With DFT-PBE, we obtain for Ag₅CuSn₂ (space group No. 25) (under uniaxial strain of +0.75% in the [100] direction) a cell volume per atom of 18.9 Å^3/atom.

Calculations on NaLiHgTe2 (space group P-4m2) with PBE+D3(BJ) yield a cell volume per atom of 30.0 Å^3/atom.

With PET-OMat-S (machine-learned potential), we obtain for TiIrO4 (space group P21/c) (-1.5% uniaxial strain along [001]) a cell volume per atom of 10.9 Å^3/atom.

With DFT (LDA), we obtain for Sc₆VTe₂ (space group No. 189) a cell volume per atom of 21.1 Å^3/atom.

Calculations on BC2N (space group Pmm2) (-0.75% biaxial strain in the (100) plane) with DFT-PBE yield a cell volume per atom of 5.9 Å^3/atom.

Calculations on CdHg2Se3 (space group P3m1) with Stillinger-Weber (force field) yield a cell volume per atom of 28.0 Å^3/atom.

Calculations on MgIn₂GeO₆ (space group No. 187) (at p = 8 GPa) with PET-OMAD-S+D3(BJ) (machine-learned potential) yield a cell volume per atom of 11.2 Å^3/atom.

Calculations on w-BN (space group P63mc) with vdW-DF-cx yield a cell volume per atom of 6.0 Å^3/atom. In the lab, BN (F-43m) shows a volume of 5.91 Å³/atom (diffraction).